{"formula": "BeLa2Sb2Te", "sg": "P-6m2, hexagonal", "xc": "PET-OMat-S (machine-learned potential)", "remark": "without LO-TO splitting", "ω_max(Γ) [1/cm]": 728}
{"formula": "cubic zinc sulphide", "xc": "BLYP", "VRH shear modulus G [GPa]": 32.97, "Young's modulus (Voigt–Reuss–Hill average) [GPa]": 83.82, "stiffness matrix element C11 [GPa]": 88.93, "stiffness matrix element C12 [GPa]": 47.16, "stiffness matrix element C44 [GPa]": 44.76, "observed": "shear modulus 32.3 GPa (sphalerite, isotropic polycrystal average), Young's modulus 87.6 GPa, C11 102 GPa (cubic), C12 62.7 GPa (zinc blende), C44 43.6 GPa (cubic, single crystal)"}
{"formula": "Cu3SbSe4", "sg": "R3m, rhombohedral", "case": "at p = 3 GPa", "xc": "PBE", "atomic volume [A^3/atom]": 22, "observed": "Cu3SbSe4 (I-42m) at ambient pressure: volume 22.59 Å³/atom (diffraction)"}
{"formula": "Na2TaAsO6", "sg": "R-3", "xc": "PBE", "remark": "without LO-TO splitting", "ω_max(Γ) [1/cm]": 873}
{"formula": "CdMgTe2", "sg": "P3m1, trigonal", "case": "(0001)-plane biaxial strain: +1.6%, cell clamped out of plane", "xc": "GLLB-SC", "electron effective mass m* [mₑ]": 0.14}
{"formula": "Au2ScGaO4", "sg": "P-3m1", "xc": "PBEsol", "remark": "doubtful: it includes the strain energy of another functional's geometry", "ΔHf [eV/atom]": -1.7}
{"formula": "K2O6BrCl", "sg": "R3m", "case": "+3.6% uniaxial strain along [1-100]", "xc": "PBEsol", "mean strain normal to the load axis [%]": -1.189}
{"formula": "h-HfRuP", "xc": "PBEsol", "crystal density [g/cm3]": 11.76, "average nearest-neighbor distance [Å]": 2.512, "unit cell dimension a [Å]": 6.366, "cell parameter along the c axis [Å]": 3.748, "average Hf-site bond length (11 nearest neighbors) [Å]": 2.814, "observed": "a = 6.414, c = 3.753 Å (powder X-ray diffraction)"}